## Fe4BSb2 (I4/mcm)
r2SCAN results
mean surface energy of the equilibrium shape: 0.46 J/m²
share of the equilibrium shape on its main form of face: 84 %
flatness of the equilibrium shape: 1
elongation of the equilibrium shape: 2.69
sphericity of the equilibrium shape: 0.73
formation energy of a 5 nm particle: 0.095 eV per atom

## Na7Li (P4/mmm, #123)
r2SCAN results
volume: 35 Å³ per atom

## Cu2SbTe2 (R-3m), (0001) surface, slab: large
r2SCAN results
adsorption energy of F by r2SCAN: 0.21 eV

## NaAgSi2O3Se2 (P2, #3)
r2SCAN results
computed band gap: 2.3 eV

## CoCr3Cl12 (R-3, #148)
r2SCAN+U+rVV10 results
remark: the magnetic order is undecided
largest atomic moment: 2.73 μB
magnetisation: 0.30 T
lead of parallel spins over the best other order: 0.0 meV per magnetic atom

## InGa3N4 (P-43m)
HSE06 results
computed band gap: 2.2 eV
observed: InGa3N4 (alloy, P63mc): band gap 2.55 eV (film, 105 nm, 295 K, optical transmission)

## Sb3SeS3 (P-1, #2)
r2SCAN+D4 results
shear modulus: 9 GPa
Young's modulus: 22 GPa

## K7AsTeS(0001) slab (P63mc, #186)
r2SCAN+rVV10 results
surface energy: 0.2 J/m²